First-principles data

crystal  space group  case  method  remark  result  measured
Hf$_6$AlSiC$_4$  P-6m2, no. 187  neutral Hf vacancy defect (site 1 of 3), supercell size: 36 atoms  DFT (PBE)  -  mean outward shift of the defect site's first shell of neighbours 0.151 Å; largest shift of a host atom 0.572 Å  -
WSSe  R3m, no. 160  two-dimensional structure, thickness of 3 layers  DFT (LDA)  doubtful  electron affinity 5.3 eV  -
(11-20)-oriented NaFeO$_2$ surface  R-3m, no. 166  film thickness 4.3 Å  DFT (LDA)  -  work function 3.6 eV  -
(100)-oriented TaMnGe$_4$ surface  C2/m, no. 12  film thickness 4.1 Å  DFT (LDA)  -  density of states within about 0.2 eV of the Fermi level 0.903 states/eV per atom; spin polarisation near the Fermi level 0.24 %; largest spin moment on one atom 1.917 μB  -
(010)-oriented HfTaNbC$_3$ surface  Imm2, no. 44  film thickness 6.7 Å  DFT (PBEsol)  -  surface energy 1.8 J/m²  -
HfZrO$_4$  C2/m, no. 12  -  DFT (PBE)  -  volume 11 Å³ per atom  -
BiSb3Se2Te4  -  neutral Sb-on-Te antisite (site 1 of 4) in a sheet, 20-atom cell  revPBE  doubtful  work function 5.0 eV  -
TiNbCu$_4$  Amm2, no. 38  -  DFT (r2SCAN)  -  density of states within about 0.2 eV of the Fermi level 0.520 states/eV per atom  -
(11-20)-oriented Si$_2$CGe surface  R3m, no. 160  film thickness 10.0 Å  CHGNet 0.3.0 (machine-learned potential)  -  surface energy 0.6 J/m²  -
(110)-oriented LiRuIn$_2$ surface  Fm-3m, no. 225  film thickness 11.4 Å  PET-MAD-S 1.6 (machine-learned potential)  -  surface energy 1.0 J/m²  -
In$_2$Ga$_2$Al$_3$P$_7$  I-4m2, no. 119  -  DFT (PBEsol)  -  lattice constant a 3.940 Å; lattice constant c 39.04 Å  -
Sc3B2Al3N8  Pm  -  PET-OMat-S (machine-learned potential)  -  formation energy -1.2 eV per atom  -
SnPtS$_4$  C2/m, no. 12  -  PET-OMat-S+D3(BJ) (machine-learned potential)  -  formation energy -0.5 eV per atom  -
In$_3$GaAl$_2$N$_6$  P3m1, no. 156  neutral F in an interstitial position, supercell size: 36 atoms  DFT (PBEsol)  doubtful: the moment doesn't fit the electron count, so bands are partly filled on this k-mesh  net spin moment of the cell 0.734 μB; largest spin moment on one atom 0.267 μB  -
(100)-oriented tetragonal double perovskite Sr$_2$GaSbO$_6$ surface  -  film thickness 11.0 Å  PBE0  -  electron affinity 4.1 eV  -
rock-salt AlAs  Fm-3m  -  PET-OMAD-S (machine-learned potential)  -  volume 18 Å³ per atom  AlAs (F-43m): volume 22.67 Å³/atom (diffraction)
Hf3Zr2SnO2  C2  -  DFT (PBEsol)  -  formation energy -1.4 eV per atom  -
Al2CS  R3m  (11-20) surface, 6.9 Å film  DFT (PBE)  -  surface energy 1.2 J/m²  -
(100)-oriented Sr$_2$ZrTiO$_6$ surface  I4/m, no. 87  film thickness 8.5 Å  PET-OMat-S (machine-learned potential)  -  surface energy 1.0 J/m²  -
B1 NaF  -  -  DFT (PBEsol)  -  lattice constant a 4.629 Å  a = 4.64 Å (341 K, diffraction)
corundum (Al$_2$O$_3$)  -  neutral Al vacancy defect, 40-atom supercell, O-rich conditions  SevenNet-l3i5 (machine-learned potential)  -  formation energy 3.9 eV  -
(11-20)-oriented ferroelectric LiTaO$_3$ surface  R3c, no. 161  film thickness 7.7 Å  RPBE  -  ionization energy 6.8 eV  -
(010)-oriented Al$_3$InP$_2$Sb$_2$ surface  Cm, no. 8  film thickness 8.4 Å  DFT (PBEsol)  -  ionization energy 5.1 eV  -
Li2HfN2  P-3m1  (10-11) surface, 5.0 Å film  DFT (PBE)  -  surface energy 1.3 J/m²  -
(010)-oriented TaW surface  P2/m, no. 10  film thickness 15.9 Å  PET-OMat-S (machine-learned potential)  -  surface energy 2.7 J/m²  -
GeSSe  -  neutral S-on-Se antisite in a sheet, supercell size: 36 atoms  hybrid DFT (HSE06)  -  calculated widest gap near the Fermi level 0.823 eV; calculated gap between filled and empty levels 0.823 eV  -
ZrMoWN$_3$  Cmc2$_1$, no. 36  -  DFT (PBEsol)  -  volume 11 Å³ per atom  -
Sn2SiGeO8  Immm  -  DFT (PBEsol)  -  bulk modulus 225 GPa  -
Ga$_2$Al$_2$AsSb$_3$  Pm, no. 6  -  DFT (PBE)  doubtful: it includes the strain energy of another functional's geometry  formation energy -0.2 eV per atom  -
RuIrO4  Cmmm  -  SevenNet-0 (machine-learned potential)  -  lowest optical phonon at the zone centre (negative if imaginary) 127.5 cm⁻¹  -
(001)-oriented B1 ZnO surface  -  film thickness 12.8 Å  HSE06@PBE  -  calculated smallest direct gap 3.757 eV  bulk ZnO (P63mc): band gap 3.37 eV (powder, 10 K, photoluminescence)
MgGeO$_3$  R32, no. 155  -  DFT (PBEsol)  -  lattice constant a 5.012 Å; lattice constant c 13.36 Å  -